{"compound": "Mo₅GeB₂", "space_group": "I4/mcm", "method": "r2SCAN", "imaginary part of the dielectric constant due to interband transitions at 0.5 eV": 149, "imaginary part of the dielectric constant due to interband transitions at 0.75 eV": 78, "imaginary part of the dielectric constant due to interband transitions at 1 eV": 55, "imaginary part of the dielectric constant due to interband transitions at 1.25 eV": 34, "imaginary part of the dielectric constant due to interband transitions at 1.5 eV": 21, "imaginary part of the dielectric constant due to interband transitions at 2 eV": 15}
{"compound": "Nb₂Mo intermetallic", "space_group": "I4/mmm", "method": "r2SCAN", "lightness (L*)": 81, "redness (a*)": 2, "yellowness (b*)": -2, "CIELAB chroma": 3}
{"compound": "RhPdIn₂ intermetallic", "space_group": "P4/mmm", "method": "r2SCAN", "imaginary part of the dielectric constant due to interband transitions at 3 eV": 9.2, "imaginary part of the dielectric constant due to interband transitions at 5 eV": 8.8}
{"compound": "Fr₂Rb₂OAt₂", "space_group": "I4/mmm", "method": "r²SCAN+rVV10", "calculated E_gap [eV]": 1.0}
{"compound": "Ca₂FeIrO₆ double perovskite", "method": "r²SCAN+U", "shortest Ir–O bond length [Å]": 1.93, "shortest Fe–O bond length [Å]": 1.99, "shortest Ca–O bond length [Å]": 2.31}
{"compound": "NaMn(SO₄)₂", "space_group": "P1̄", "method": "r²SCAN+U", "effective valence band density of states (300 K) [per cm³]": 5.6e+19, "energy offset ΔE to the next same-spin valence band [eV]": 0.58, "splitting between the highest spin-up and highest spin-down valence states [eV]": 0.59}
{"compound": "cesium neodymium protactinium selenide Cs₂Nd₂PaSe₆", "space_group": "C2/m", "method": "r²SCAN+rVV10 shifted to the HSE06 gap", "refractive index at 589 nm normal to the ab plane": 2.15, "real part of the refractive index for E ∥ a at 589 nm": 2.51, "refractive index at 589 nm for light polarized along b": 2.51}
{"compound": "Cu₂Fe₂Ge₄O₁₃", "space_group": "P2₁/m", "method": "r²SCAN+U", "largest spin magnetic moment in an atom-centered sphere [μB]": 4.00, "energy of the lowest competing magnetic order relative to the lowest altermagnetic order [meV per magnetic atom]": -14, "observed": "ordered moment = 3.62 μB (monoclinic, antiferromagnetic state, for Fe, 1.5 K, neutron diffraction)"}
{"compound": "CsHgAsCl6", "space_group": "P312", "method": "HSE06", "calculated smallest direct gap [eV]": 4.01, "calculated band gap including spin-orbit coupling [eV]": 3.81, "calculated direct band gap with SOC [eV]": 4.00}
{"compound": "Li3Np2TiS6", "space_group": "C2/m", "method": "r2SCAN", "energy above the hull (EAH) [meV atom⁻¹]": 51, "cohesive energy [eV atom⁻¹]": 4.77, "mass per unit volume [g cm⁻³]": 5.09, "formation energy per atom including spin-orbit coupling [eV atom⁻¹]": -1.753}
{"compound": "calcium bismuth indium oxide Ca₂BiInO₆", "space_group": "P2₁/c", "method": "r2SCAN", "EFG Vzz (Ca) [×10²¹ V/m²]": -3.01, "asymmetry parameter η of the Ca EFG tensor": 0.51, "absolute value of eQV_zz/h at the calcium nucleus [MHz]": 2.97, "frequency of the uppermost Ca NQR line [MHz]": 0.619, "EFG Vzz (Bi) [×10²¹ V/m²]": 5.14, "asymmetry parameter η of the Bi EFG tensor": 0.78}
{"compound": "nickel tin selenide Ni₃Sn₂Se₂", "space_group": "R3̄m", "method": "r2SCAN", "EFG Vzz (Ni) [×10²¹ V/m²]": 1.30, "asymmetry parameter η of the Ni EFG tensor": 0.19, "absolute value of eQV_zz/h at the nickel nucleus [MHz]": 5.08, "frequency of the uppermost Ni NQR line [MHz]": 2.56, "EFG Vzz (Se) [×10²¹ V/m²]": -0.38, "asymmetry parameter η of the Se EFG tensor": 0.00}
{"compound": "Ag₈Zn₄Bi intermetallic", "space_group": "I4/mmm", "method": "r2SCAN", "heat of formation [eV atom⁻¹]": 0.0}
{"compound": "tin tantalum sulfide SnTa₃S₈", "space_group": "P6₃mc", "method": "r2SCAN", "wavelength of the dip in reflectivity [nm]": 540, "R_min at the reflectivity dip [%]": 30}
{"compound": "Ag2HgSnI6", "space_group": "P1", "method": "r²SCAN+rVV10", "4d-projected electron count per Ag site in the occupied bands": 9.9, "normalized first moment of the occupied Ag 4d projected density of states about the VBM [eV]": -3.01, "5d-projected electron count per Hg site in the occupied bands": 10, "normalized first moment of the occupied Hg 5d projected density of states about the VBM [eV]": -6.91, "5s-projected electron count per Sn site in the occupied bands": 2.0, "normalized first moment of the occupied Sn 5s projected density of states about the VBM [eV]": -5.35}
{"compound": "EuMoO₄Cl", "space_group": "P1̄", "method": "r2SCAN", "effective valence band density of states (300 K) [per cm³]": 3.3e+20, "energy offset ΔE to the next same-spin valence band [eV]": 0.09, "splitting between the highest spin-up and highest spin-down valence states [eV]": 0.14}
{"compound": "palladium indium oxide Pd₆InO₈", "space_group": "Fm3̄m", "method": "r2SCAN", "reflectance at 450 nm [%]": 30, "reflectance at 550 nm [%]": 34, "reflectance at 633 nm [%]": 31, "reflectance at 650 nm [%]": 30}
{"compound": "RbLiPa2S5", "space_group": "I4/mcm", "method": "r2SCAN", "energy above the hull (EAH) [meV atom⁻¹]": 0.0, "cohesive energy [eV atom⁻¹]": 5.16, "mass per unit volume [g cm⁻³]": 5.72, "formation energy per atom including spin-orbit coupling [eV atom⁻¹]": -1.848}
{"compound": "Y₂AgAu intermetallic", "space_group": "Fm3̄m", "method": "r2SCAN", "imaginary part of the dielectric constant due to interband transitions at 0.5 eV": 71, "imaginary part of the dielectric constant due to interband transitions at 0.75 eV": 49, "imaginary part of the dielectric constant due to interband transitions at 1 eV": 22, "imaginary part of the dielectric constant due to interband transitions at 1.25 eV": 9.9, "imaginary part of the dielectric constant due to interband transitions at 1.5 eV": 5.9, "imaginary part of the dielectric constant due to interband transitions at 2 eV": 5.5}
{"compound": "YAg5Zn2", "space_group": "Immm", "method": "r2SCAN", "imaginary part of the dielectric constant due to interband transitions at 3 eV": 5.0, "imaginary part of the dielectric constant due to interband transitions at 5 eV": 5.9}
{"compound": "YCrSb3", "space_group": "Pbcm", "method": "r2SCAN", "DOS at the Fermi level (SOC included) [per eV per atom]": 0.40}
{"compound": "vanadium cobalt iridium germanide V₂CoIrGe₂", "space_group": "Pm", "method": "r²SCAN shifted to the HSE06 gap", "calculated offset of the absorption onset above the band gap [eV]": 0.42, "threshold energy for direct absorption of 10 per micrometer [eV]": 2.08, "589 nm absorption coefficient due to k-conserving transitions [per μm]": 13, "ideal solar cell efficiency for a 0.5 μm thick absorber with direct absorption only [%]": 22.6}
{"compound": "lanthanum platinum antimonide La₂Pt₃Sb", "space_group": "Fmmm", "method": "r2SCAN", "⟨ε2^inter⟩ (800–2500 nm)": 36}
{"compound": "HoBi₂O₄I", "space_group": "P4/mmm", "method": "r2SCAN", "E(VB) − E(VB−1) [eV]": 0.21}